Calculated properties

Crystal & Space group & Theory & Volume per atom [Å^3/atom] & observed \\
\hline
MgTaNbO$_6$ & P-42$_1$m & r2SCAN meta-GGA & 11 & - \\
In & Im-3m & r2SCAN+rVV10 & 26 & In (I4/mmm): volume 25.49 Å³/atom (diffraction) \\
ordered CdS$_{0.5}$Se$_{0.5}$ & R-3m & PET-OMat-S (machine-learned potential) & 22 & - \\
ordered In$_{0.2}$Ga$_{0.4}$Al$_{0.4}$P$_{0.4}$As$_{0.6}$ & Pm & PET-OMAD-S (machine-learned potential) & 23 & - \\
Mg$_2$CdZnSO$_3$ & Pm & DFT-LDA & 15 & - \\
ZrPtGe2 & Pmn21 & GGA-PBE & 18 & - \\
ordered Hf$_{1.5}$Zr$_{1.5}$CN$_2$ & Amm2 & PET-MAD-S 1.6 (machine-learned potential) & 12 & - \\
La$_2$Ni$_4$Zn$_3$Ge$_3$ & P6/mmm & GGA-PBE & 17 & - \\